DFT results

formula; space group; case; method; result; lab value
Sc5Cu4Al; No. 123; -; PBEsol; bulk elastic modulus 94 GPa; -
MgAlInSiO6; No. 146; -; AM05; theoretical minimum vertical band gap 3.824 eV; -
Pb2CuWO6; No. 12; -; PBEsol; heat of formation -1.47 eV atom⁻¹; -
vanadium monotelluride (VTe); No. 63; ε_[100] = +1.2%, uniaxial; HSE06; net magnetization 0.00 μB/atom; -
KVSe2O8; C2/m; on the lattice of KVS2O8; LDA+U+SOC; net magnetization 0.17 μB/atom; -
AlB2-type CrB2; P6/mmm; -; HSE06; net magnetization 0.78 μB/atom; -
LiO2I; No. 138; -; SevenNet-l3i5+D3(BJ) (machine-learned potential); heat of formation -1.11 eV atom⁻¹; -
Pd4Ag5; No. 71; -; r²SCAN+D3(BJ)-ATM; electronic DOS in a window of about ±0.2 eV centered on the Fermi energy 0.372 states/eV per atom; -
ScBi2Sb; Cmc21; -; HSE06; heat of formation -0.35 eV atom⁻¹; -
CdLaAu2Zn2; No. 164; -; r²SCAN+SOC; electronic DOS in a window of about ±0.2 eV centered on the Fermi energy 0.509 states/eV per atom; -
HgZn4S2Te3; No. 160; -; BEEF-vdW; heat of formation -0.44 eV atom⁻¹; -
Mn4Fe8CoNi; No. 5; -; MACE-MPA-0 (machine-learned potential); heat of formation 0.06 eV atom⁻¹; -
Sr2LuBiO6; No. 12; (010) plane strained biaxially by -0.8%; HSE06; volume per atom 14.4 Å³ per atom; -
Pd7Pb; Fm-3m; -; r2SCAN; "electronic DOS in a window of about ±0.2 eV centered on the Fermi energy 1.185 states/eV per atom; isotropic shear modulus μ (Hill approximation) 36.51 GPa; isotropic Young's modulus in the Voigt–Reuss–Hill (VRH) scheme 102.0 GPa; elastic stiffness c11 186.9 GPa; elastic stiffness c12 153.6 GPa; elastic stiffness c44 61.28 GPa"; -
Sc2Ni4AlSi3; P-4m2; -; vdW-DF-C09; electronic DOS in a window of about ±0.2 eV centered on the Fermi energy 0.578 states/eV per atom; -
CoIr2In3; No. 164; -; rVV10; net magnetization 0.17 μB/atom; -
Hf2Zr5C3N4; No. 160; 12 GPa; r2SCAN; electronic DOS in a window of about ±0.4 eV centered on the Fermi energy 0.224 states/eV per atom; -
HI3; P21/m; -; LDA; volume per atom 32.0 Å³ per atom; -
Sn3S4Te2; No. 156; -; r²SCAN+D3(BJ); electronic DOS in a window of about ±0.2 eV centered on the Fermi energy 0.224 states/eV per atom; -
Ag3PS4; I-42m; -2% biaxial strain in the (001) plane; SCAN+rVV10; "energy relative to the unstrained structure 2.222 meV/atom; average in-plane stress (tensile positive) -0.816 GPa"; -
In5BiS9; No. 8; -; HSE06+D3(BJ); theoretical E_gap 1.98 eV; -
Nb7Ru; I4/mmm; -; r²SCAN+SOC; volume per atom 17.3 Å³ per atom; -
GeZr2C2Sn; No. 119; -; r2SCAN; "density 5.669 g/cm³; average nearest-neighbor distance 2.269 angstrom; unit-cell parameter a 3.481 angstrom; length of lattice vector c 19.23 angstrom; average of the 2 shortest interatomic distances from the Zr site 2.152 angstrom"; -
CaLa2GeO6; No. 148; -; r2SCAN; "harmonic mean of the directional hole effective masses 1.392 m₀; isotropic shear modulus μ (Hill approximation) 56.44 GPa; isotropic Young's modulus in the Voigt–Reuss–Hill (VRH) scheme 149.3 GPa; elastic stiffness c11 245.6 GPa; elastic stiffness c12 100.4 GPa"; -
Pb2CdBeS4; No. 156; -; r2SCAN; electron effective mass m* 1.01 m₀; -
C6H8N2O3; No. 15; 6 GPa; r²SCAN+D3(BJ); "unit-cell parameter a 17.74 angstrom; b lattice parameter 3.229 angstrom; length of lattice vector c 19.32 angstrom; density 1.904 g/cm³; average nearest-neighbor distance 1.097 angstrom; minimum distance from N to its nearest neighbors 1.028 angstrom"; C6H8N2O3 (C2/c): a = 18.747, b = 3.813, c = 20.481 Å (single crystal, 298 K, single-crystal X-ray diffraction, on the paper's own axes)
LiNCO; R-3; -; PBE0; theoretical minimum vertical band gap 7.315 eV; -
ordered GeSe0.5Te0.5; No. 8; (001) plane strained biaxially by +3%; r²SCAN0; theoretical E_gap 1.32 eV; -
PbCdF4; No. 123; -; DD-r²SCANH; theoretical minimum vertical band gap 6.811 eV; -
Ti3TaTl2C2; P3m1; -; PBEsol; volume per atom 15.0 Å³ per atom; -
Ho2CN2O2; P-3m1; -; PBEsol; heat of formation -2.13 eV atom⁻¹; -
Mg5HgSe3Te3; P3m1; -; PBEsol; volume per atom 30.0 Å³ per atom; -